half-Heusler TiPdGe
functional: AM05
static relative permittivity: 26.3

Ti6Mn3Al2Tl in Cmmm
functional: HISS+SOC
atomic volume: 14.9 Å³ per atom

NbVC in P21/m
functional: GAM
atomic volume: 12.4 Å³ per atom

Mg2SeTe in R3m
functional: mBEEF
ΔEf: -1.20 eV per atom

CsK4CuO2S in P4/mmm
functional: DFT-r2SCAN
remark: doubtful
conduction-band effective mass: 0.82 m_e

indium phosphide in I4/m
functional: DFT-PBEsol
length of lattice vector a: 10.21 Å
c-axis length: 3.254 Å
mass density: 5.707 g/cm³
nearest-neighbor distance averaged over all atoms: 2.569 Å
minimum distance from In to its nearest neighbors: 2.887 Å
maximum first-shell bond length around indium: 3.254 Å
observed: InP (F-43m): density 4.787 g/cm³ (300 K)

SrMgPdGe2 in I-4m2
functional: PET-OMat-S (machine-learned potential)
atomic volume: 21.3 Å³ per atom

Al5PBi2Sb2 in R3m, +1.6% biaxial strain in the (0001) plane
functional: DFT-r2SCAN
strain-induced change in total energy: 5.348 meV atom⁻¹
mean in-plane stress (negative in compression): 1.823 GPa

SnGe2O6 in P-31m
functional: DFT-PBEsol
polycrystalline shear modulus in the Voigt-Reuss-Hill approximation: 115.1 GPa
Young's modulus (Voigt–Reuss–Hill average): 292.6 GPa
elastic stiffness c11: 388.4 GPa
elastic stiffness c12: 157.6 GPa
elastic stiffness c13: 136.1 GPa

Pd8B3C in P422, on the lattice of Co8B3C
functional: DFT-r2SCAN
N(E) within ~0.4 eV of EF: 0.288 states/eV per atom

Sn2Ge2STe3 in Pm
functional: GW (G0W0@r²SCAN)
theoretical band gap Eg: 0.71 eV

NiAs-type barium oxide in P63/mmc, uniaxial strain ∥ [1-100]: -2.4%
functional: DFT-r2SCAN
static relative permittivity: 22.8
observed: unstrained BaO (Fm-3m): static permittivity 34 (at 248 and 333 K, 600 MHz)

La4IrIn3 in Pmm2
functional: MACE-MPA-0 (machine-learned potential)
remark: doubtful: it relaxed to a cell whose proportions differ from the given one's by over 8%
atomic volume: 30.4 Å³ per atom

CdAl2Te4 in P4/nbm
functional: DFT-r2SCAN
mass density: 5.165 g/cm³
nearest-neighbor distance averaged over all atoms: 2.731 Å
length of lattice vector a: 8.027 Å
c-axis length: 6.753 Å
mean distance between the cadmium site and the 8 closest atoms: 3.384 Å
observed: CdAl2Te4 (defect chalcopyrite, I-4): density 5.1 g/cm³ (structure assignment uncertain)

InGa3Al4P8 in R3m
functional: DFT-r2SCAN
atomic volume: 21.1 Å³ per atom

Ti6HfNb2In3 in Cmmm, -1.2% biaxial strain in the (001) plane
functional: rev-vdW-DF2
N(E) within ~0.4 eV of EF: 1.174 states/eV per atom

Li2TiCl6 in R-3
functional: rVV10
ΔEf: -1.90 eV per atom

orthorhombic-I zirconium dioxide
functional: rigid-ion Morse (force field)
atomic volume: 11.4 Å³ per atom
observed: ZrO2 (P21/c): volume 11.74 Å³/atom (diffraction)

C15 TaCr2, uniaxial strain ∥ [111]: +2%
functional: BEEF-vdW
N(E) within ~0.2 eV of EF: 1.040 states/eV per atom
strain-induced change in total energy: 3.854 meV atom⁻¹
uniaxial stress (+ tensile, − compressive): 4.677 GPa

MgCr2SnO6 in R3, at the lattice parameters of MnCr2SnO6
functional: DFT-r2SCAN
nearest-neighbor distance averaged over all atoms: 2.006 Å
mean distance between the magnesium site and the 6 closest atoms: 2.120 Å

Nb3Rh in Pm-3n, +2% isotropic strain within the (111) plane
functional: DFT-HSE06
atomic volume: 17.1 Å³ per atom
observed: unstrained Nb3Rh (Pm-3n): volume 16.73 Å³/atom (diffraction)

PtSbTe in Pmn21
functional: mBEEF
atomic volume: 24.1 Å³ per atom

Ruddlesden-Popper Ba2ZrO4 in I4/mmm, (001) biaxial strain, ε∥ = -4.5%, ε⊥ = 0
functional: DFT-r2SCAN
strain-induced change in total energy: 72.22 meV atom⁻¹
mean in-plane stress (negative in compression): -17.23 GPa

Cu2InGaSe3S in P1
functional: rMGGAC
theoretical smallest valence-to-conduction band gap at the same k-point: 0.763 eV

hexagonal LiO in P63/mmc
functional: DFT-r2SCAN
lowest optical phonon frequency at Γ (imaginary shown as negative): 135.5 cm-1
mean electronic dielectric constant ε∞: 2.878
long-wavelength index of refraction (isotropic average): 1.696
ne − no: 0.303

Sc2InN3 in P-3m1, uniaxial strain ∥ [0001]: +1%
functional: DFT-r2SCAN
remark: without LO-TO splitting
highest-frequency Γ mode without LO–TO splitting: 628 cm-1

Ag2HgGeTe4 in I-42m, +1.5% biaxial strain in the (100) plane, other dimensions held
functional: DFT-r2SCAN
lowest optical phonon frequency at Γ (imaginary shown as negative): 24.23 cm-1

In2Mg in I4/mcm
functional: r²SCAN+D3(BJ)-ATM
N(E) within ~0.2 eV of EF: 0.392 states/eV per atom

zinc blende aluminum arsenide, uniaxially strained by +3% along [110], zero transverse strain
functional: DFT-PBEsol
strain-induced change in total energy: 8.128 meV atom⁻¹
uniaxial stress (+ tensile, − compressive): 3.713 GPa

RaInO6I in P312
functional: GAM
lowest optical phonon frequency at Γ (imaginary shown as negative): 76.34 cm-1
mean electronic dielectric constant ε∞: 3.345
long-wavelength index of refraction (isotropic average): 1.829

Ag2InGaTe4 in I-42m
functional: PET-OMat-S (machine-learned potential)
atomic volume: 33.4 Å³ per atom

CaAu2P in Cm
functional: DFT-HSE06
atomic volume: 21.9 Å³ per atom